[r²SCAN] MgCdZnO3 (space group P-3m1), -3% uniaxial strain along [0001], other dimensions held (remark: without LO-TO splitting): highest Γ-point phonon frequency = 631 cm⁻¹
[GFN1-xTB (tight binding)] Sn3Si7 (space group #119), -1% (001) biaxial strain (remark: without LO-TO splitting): highest Γ-point phonon frequency = 443 cm⁻¹
[CHGNet 0.3.0 (machine-learned potential)] SnS2 (space group #227) (remark: without LO-TO splitting): highest Γ-point phonon frequency = 291 cm⁻¹ [measured: SnS2 (P-3m1): highest zone-centre phonon = 339 cm⁻¹ (single crystal, room-temperature far-infrared reflectivity)]
[MACE-MPA-0 (machine-learned potential)] LaFeCoP2 (space group #119) (remark: without LO-TO splitting): highest Γ-point phonon frequency = 368 cm⁻¹
[GGA-PBEsol] AsTe3 (space group #123) (remark: without LO-TO splitting): highest Γ-point phonon frequency = 170 cm⁻¹
[GGA-PBEsol] TaW2CN2 (space group #5), under an applied pressure of 5 GPa (remark: without LO-TO splitting): highest Γ-point phonon frequency = 693 cm⁻¹
[PET-OMAD-S (machine-learned potential)] Mo6PtRh (space group #200) (remark: without LO-TO splitting): highest Γ-point phonon frequency = 249 cm⁻¹
[GGA-PBEsol] TaNb5As2P4 (space group #44), -1% (001) biaxial strain (remark: without LO-TO splitting): highest Γ-point phonon frequency = 393 cm⁻¹
[GGA-PBEsol] Ga2Al3As3Sb2 (space group #44), +1.5% (001) biaxial strain (remark: without LO-TO splitting): highest Γ-point phonon frequency = 352 cm⁻¹
[GGA-PBEsol] ScRuGa5 (space group P4/mmm) (remark: without LO-TO splitting): highest Γ-point phonon frequency = 277 cm⁻¹
[HSE06] ScGaWO6 (space group #163), at the lattice parameters of ScInWO6 (remark: without LO-TO splitting): highest Γ-point phonon frequency = 772 cm⁻¹
[GGA-PBEsol] Ga3AlAs4 (space group R3m), on the lattice of Ga3AlP4 (remark: without LO-TO splitting): highest Γ-point phonon frequency = 419 cm⁻¹